Simulation summary

We ran HSE06@PBE on ordered Ge0.25Si0.75 (Pm) (-3% biaxial strain in the (001) plane) and found that its computed smallest direct gap is 0.794 eV. We ran optB88-vdW on Cu3Au-type HfIr3 and found that its volume is 15.7 Å³/atom. In experiments on it, the volume is 15.13 Å³/atom (diffraction). When Ti2IrNiSi2 (P21/m) is calculated with DFT-PBE, the mean distance from the Ir site to its 4 nearest neighbours is 2.432 Å. We ran DFT-r2SCAN on GeO2 (C2221) and found that its mean electron effective mass is 0.48 m_e. We ran DFT (LDA) on ordered Mg0.5Zn2.5Bi2 (P-42m) (remark: doubtful) and found that its density of states within about 0.2 eV of the Fermi level is 0.280 states/eV per atom. When Cu2InAlO4 (P312) is calculated with SevenNet-l3i5 (machine-learned potential), the shear modulus (Hill average) is 52.62 GPa, the Young's modulus (Hill average) is 141.4 GPa, the highest zone-centre vibration of the computed cell is 730.6 cm⁻¹ and the energy relative to the P-3m1 order is -51.84 meV/atom. We ran DFT-PBEsol on ordered CdSe0.75Te0.25 (Cm) (+1.12% shear strain between [010] and [100]) (remark: doubtful: the gap is so narrow that the bands may be inverted) and found that its mean electron effective mass is 0.04 m_e. We ran PBE+D3(BJ) on KI3 (I4/mmm) (remark: doubtful) and found that its density of states within about 0.2 eV of the Fermi level is 0.583 states/eV per atom.